In1 Na1 Se1 Te1 (space group Cc, No. 9)
functional: r2SCAN+rVV10
n-type DOS effective mass: 0.22 m0
300 K effective density of conduction-band states NC: 2.6e+18 cm^-3
energy separation between the two lowest conduction bands: 0.65 eV
hole effective mass: 0.68 m0
DOS effective mass m*_DOS (holes): 0.78 m0
VB effective density of states at 300 K: 1.7e+19 cm^-3

Na2 Se3 Zr1 (space group C2/m, No. 12)
functional: r2SCAN shifted to the HSE06 gap
zero-frequency electronic refractive index: 2.59
optical permittivity ε_opt: 6.69
refractive index at 589 nm: 2.98
long-wavelength birefringence: 0.186
birefringence (λ = 589 nm): 0.363
direct absorption onset at α = 1 μm⁻¹: 2.55 eV

C18H12O6Si (space group P-1, No. 2)
functional: HSE06
calculated energy band gap: 3.99 eV

beta-Li3VO4
functional: r2SCAN+SOC
SOC-corrected r2SCAN band gap: 4.45 eV
measured: optical gap = 3.87 eV (single crystal, UV-visible transmission edge)

Au1 F6 K1 (space group R-3m, No. 166)
functional: HSE06
calculated energy band gap: 4.35 eV

Ag1 O8 W2 Y1 (space group P1, No. 1)
functional: HSE06
calculated energy band gap: 3.49 eV

Al3 Ga2 Hf1 (space group P-4m2, No. 115)
functional: r²SCAN
Hf-5d N(EF) per eV per Hf atom: 0.49
Ga-4s N(EF) per eV per Ga atom: 0.050
Ga-4p N(EF) per eV per Ga atom: 0.22
Al-3p N(EF) per eV per Al atom: 0.16

Sr2YCo2GaO7 (space group Ima2)
functional: HSE06
calculated energy band gap: 2.91 eV

Mg3 Y3 Zn8 (space group Immm, No. 71)
functional: r²SCAN
elastic tensor component C11: 139 GPa
elastic tensor component C12: 63.9 GPa
elastic tensor component C13: 20.4 GPa
elastic tensor component C22: 75.1 GPa
elastic tensor component C23: 56.4 GPa
elastic tensor component C33: 129 GPa

Pb3Bi2S6 (space group C2/m)
functional: r2SCAN+rVV10
effective mass of electrons: 0.24 m0

Ba3 Pd4 Sb4 (space group Pmmm, No. 47)
functional: r2SCAN+rVV10
interband ε2 at 3 eV: 9.2
interband ε2 at 5 eV: 6.7

Ba2 Co1 Cu1 N1 (space group P4/mmm, No. 123)
functional: r²SCAN
ΔHf: -0.27 eV/atom

Ag1 Cd1 F6 Y1 (space group P4_2nm, No. 102)
functional: HSE06
calculated minimum direct band gap: 4.29 eV
calculated SOC-corrected band gap: 4.08 eV

C3 Mn17 Sc2 (space group P1, No. 1)
functional: r²SCAN
magnetization M: 0.14 μ_B/atom

M-YTaO4 (space group C2/c)
functional: r²SCAN
E(VB) − E(VB−1): 0.19 eV

Ba5 Cl2 O9 Ru2 (space group P6_3/mmc, No. 194)
functional: r²SCAN
average Bader volume per Ba atom: 24.7 Å³
average Bader volume per Ru atom: 9.9 Å³
average Bader volume per O atom: 14.0 Å³
average Bader volume per Cl atom: 37.6 Å³